DFT results

- Ir3CoLa2 (R-3m): MACE-MPA-0 (machine-learned potential) volume 19 Å³ per atom
- Ir5MoV4(101) slab (P4/mmm), 10.8 Å slab: DFT (r2SCAN) work function 4.4 eV
- ZnTaTiC, film with its surfaces parallel to the (11-20) planes, approximately 9 Å thick, indexed in the ordered unit cell, with Hf on the outermost Ti sites: HSE12s+SOC work function 3.1 eV
- Al2CoZr3Hf3 (P-62m): DFT (r2SCAN) reflectance at 589 nm 54.41 %, refractive index at 589 nm 3.359, extinction coefficient at 589 nm 3.235, refractive index at 193 nm 1.303, extinction coefficient at 193 nm 2.022
- SrTcO3 (C2/m), (100) surface, 6.1 Å film: SOGGA (remark: doubtful: it includes the strain energy of another functional's geometry) surface energy 0.5 J/m²
- CaF2(311) slab (Fm-3m), 6.5 Å slab: hybrid DFT (HSE06) theoretical smallest direct gap 8.128 eV [measured: bulk CaF2 (Fm-3m): smallest direct gap = 12.1 eV (far-UV reflectance)]
- Ir2Rh7 (P-31m), Fe substituting for Ir, 1 in 6: DFT-PBEsol density of states within about 0.4 eV of the Fermi level 1.233 states/eV per atom, spin polarisation near the Fermi level 4.74 %, net spin moment of the cell 1.83 μB, largest spin moment on one atom 2.494 μB
- LiK2BO3 (P1), P-for-O substitution (P_O) (site 3 of 3), 1 in every 18 substituted: DFT (r2SCAN) substitution energy 5.9 eV
- InYO3 (Pnma): SevenNet-l3i5 (machine-learned potential) bulk modulus 145 GPa
- CuPtBa2Sb2 (P-6m2), neutral Sb monovacancy (V_Sb) (next to 3 Cu), 24-atom supercell, referenced to the pure elements: OFR2 (remark: doubtful: it includes the strain energy of another functional's geometry) defect formation energy 3.0 eV
- Sn2HfMg (R-3m): DFT-PBEsol elastic constant C13 40.49 GPa, elastic constant C33 159.9 GPa, elastic constant C44 42.74 GPa, Poisson's ratio (Hill average) 0.286, longitudinal speed of sound in a polycrystal 3.936 km/s, transverse speed of sound in a polycrystal 2.154 km/s
- Ru4Y5Ca (P4/mmm): DFT-PBEsol elastic constant C33 98.28 GPa, elastic constant C44 25.62 GPa, Poisson's ratio (Hill average) 0.298, longitudinal speed of sound in a polycrystal 4.203 km/s, transverse speed of sound in a polycrystal 2.256 km/s, elastic Debye temperature 267.2 K
- Ir3Sc4(0001) slab (R-3m), 7.3 Å slab: DFT (r2SCAN) mean distance to the nearest neighbour 2.720 Å, distance between the film's outermost nuclei 5.423 Å, shortest distance between two atoms 2.711 Å
- CrP2(100) slab (C2/m), 14.1 Å slab: r2SCAN+rVV10 density of states within about 0.2 eV of the Fermi level 0.343 states/eV per atom
- TiZr3B2 (Cm): HISS density of states within about 0.4 eV of the Fermi level 0.503 states/eV per atom, energy of mixing from Zr2B and Ti2B in the C2/m structure 50.31 meV/atom
- CuAg5 (P4/mmm), neutral Ag monovacancy (V_Ag) (site 3 of 3), supercell of 24 atoms, under copper-rich conditions: DFT (r2SCAN) defect formation energy 1.0 eV